Calculations on a 2D sheet of HfSnS₄ (C2/m) (layer count 1) with LDA yield an IP of 6.69 eV.

Calculations on nickel at the chromium position in W₂MoCrN₄ (P-3m1) (1 out of 4) with r2SCAN (remark: doubtful) yield a maximum local spin moment of 2.369 μ_B.

Calculations on a neutral W vacancy in WAs2 (C2/m) (36-atom cell) with r2SCAN yield a D(E) averaged from about 0.4 eV below to about 0.4 eV above E_F of 0.371 states/eV per atom.

Experiment gives bulk AlN (wurtzite, P63mc) a band gap of 6.2 eV (298 K). With HSE06, we obtain for the (10-10) surface of wurtzite AlN (P63mc) (8.1 Å film) a calculated band gap of 3.70 eV.

Calculations on Sn₂GeC (P-4m2) with PBE yield a D(E) averaged from about 0.4 eV below to about 0.4 eV above E_F of 0.214 states/eV per atom and an excess enthalpy over a mechanical mixture of F-43m SnC and F-43m SnGe of 243.8 meV atom⁻¹.

With PBEsol, we obtain for Co₂AgCu (Cm) a net spin moment of 0.80 μ_B/atom.

Calculations on AuIn2Sn2 (Aea2) with revTPSS yield a D(E) averaged from about 0.4 eV below to about 0.4 eV above E_F of 0.401 states/eV per atom.

With PBE+D3, we obtain for a 2D sheet of Bi₂Sb₄Se₂Te₇ (Cm) (2 ML) (remark: doubtful) an IP of 4.88 eV.

With PET-OMat-S (machine-learned potential), we obtain for LaAlRu (Imma) a θ_D^el of 268.5 K.

With PBE+D3(BJ), we obtain for a sheet of VHfTaSe6 (R3) (1 layer) a heat of formation of -0.80 eV atom⁻¹.

With LDA, we obtain for Ni substituting for Si in Ta2Si (I4/mcm) (1 in 8) a unit-cell parameter a of 6.122 Å, a lattice parameter c of 4.970 Å, an average distance from the impurity site to the 10 nearest atoms of 2.553 Å and a volumetric strain based on volume per atom of -0.516 %.

Calculations on HfNbCN (P-6m2) with MACE-MPA-0 (machine-learned potential) yield a volume per atom of 13.6 Å^3/atom.

With r2SCAN, we obtain for a neutral missing hydrogen atom (4-fold site) in TiNbH₄ (R-3m) (24-atom simulation cell, with respect to the elemental phases) (remark: doubtful: it includes the strain energy of another functional's geometry) a formation enthalpy of 0.50 eV.

In experiments on NiSi (Pnma), the band gap is 0 eV (a metal, no gap). Calculations on B31 NiSi with PBE+D2 yield a calculated band gap of 0.00 eV.

Calculations on silicon at the germanium position in YAl₂Ge₂ (P-3m1) (1 out of 12) with PBEsol yield a D(E) averaged from about 0.4 eV below to about 0.4 eV above E_F of 0.309 states/eV per atom.

Calculations on a neutral missing nitrogen atom (next to 6 Ti) in Ti₂SnCN₂ (P3m1) (24-atom simulation cell, with respect to the elemental phases) with PBE (remark: doubtful: it includes the strain energy of another functional's geometry) yield a formation enthalpy of 3.57 eV.

With PBE+D3, we obtain for MgZnS₂ (Pmc2₁) (remark: doubtful: it includes the strain energy of another functional's geometry) an excess enthalpy over a mechanical mixture of P63mc ZnS and P63mc MgS of 23.42 meV atom⁻¹.

With PBE, we obtain for selenium at the nitrogen position (next to 2 Hf, 2 Ti and 2 Zr) in Hf₂ZrTiN₄ (I4/mmm) (1 out of 16) (remark: doubtful: it includes the strain energy of another functional's geometry) a substitution energy of 4.33 eV.

Calculations on a neutral interstitial nitrogen atom in rock-salt TaC (calculated in a cell of 32 atoms) with PBE yield a D(E) averaged from about 0.4 eV below to about 0.4 eV above E_F of 0.290 states/eV per atom.

Calculations on a neutral Ge vacancy in GeSi3 (Pmn21) (under +1.5% of biaxial strain in the (001) plane, 32-atom cell, Si-rich) with vdW-DF-C09 (remark: doubtful: it includes the strain energy of another functional's geometry) yield a formation enthalpy of 3.61 eV.

Calculations on a (001) slab of MgFe₂O₃ (I4/mmm) (19.3 Å thick) with PET-OMat-S (machine-learned potential) yield a surface energy σ of 0.61 J m⁻².

Calculations on CdZn₄S₄Te (Cm) with GLLB-SC yield a calculated band gap of 0.73 eV.

Calculations on a sheet of Y6I5Cl with r2SCAN yield an average distance from each atom to its closest neighbor of 2.998 Å, a thickness d from the bottommost to the topmost atom of 7.084 Å, a unit-cell parameter a of 6.843 Å, an average distance from Cl to its 3 nearest neighbors of 2.763 Å and an average distance from I to its 3 nearest neighbors of 3.120 Å.

With PBEsol+D3(BJ), we obtain for a (11-20) slab of ZnSiN₂ (P3m1) (6.1 Å thick) a calculated direct gap E_g,dir of 1.340 eV.